Formula & Space group & observed & Theory & Energy of formation [eV/atom] \\
\hline
MoTeSe & P63mc & - & rev-vdW-DF2 & -0.45 \\
SnGaGeP & R3m & - & HSE06 & -0.12 \\
cinnabar (mercury(II) sulfide) & P3221 & formation enthalpy -58.2 kJ/mol (298 K, red form) & r2SCAN+rVV10 & -0.24 \\
TlMgCl3 & Pm-3m & - & PBEsol & -1.54 \\
ThCo2H6 & P6/mmm & - & PBEsol & -0.43 \\
chalcopyrite CuInS2 & I-42d & formation enthalpy -221.7 kJ/mol, or -0.5744 eV/atom & r2SCAN+rVV10 & -0.63 \\
MoScO4 & C2/m & - & r2SCAN+rVV10 & -2.82 \\
Heusler AlTaCo2 & - & - & r2SCAN & -0.50 \\
Cs3AlF6 & Fm-3m & - & HSE06 & -3.25 \\
BePdAs & F-43m & - & r2SCAN & -0.19 \\
LiCrF4 & Cmmm & - & r2SCAN & -3.13 \\
RbB2F7 & C2/c & - & r2SCAN+rVV10 & -3.16 \\
AlGa2O2 & P-3m1 & - & r2SCAN+rVV10 & -1.94 \\
AlNbTa6 & Pmm2 & - & r2SCAN & -0.11 \\
Tl2HgBr4 & P4/mmm & - & r2SCAN+rVV10 & -0.78 \\
La2O2Se & P-3m1 & - & r2SCAN & -3.40 \\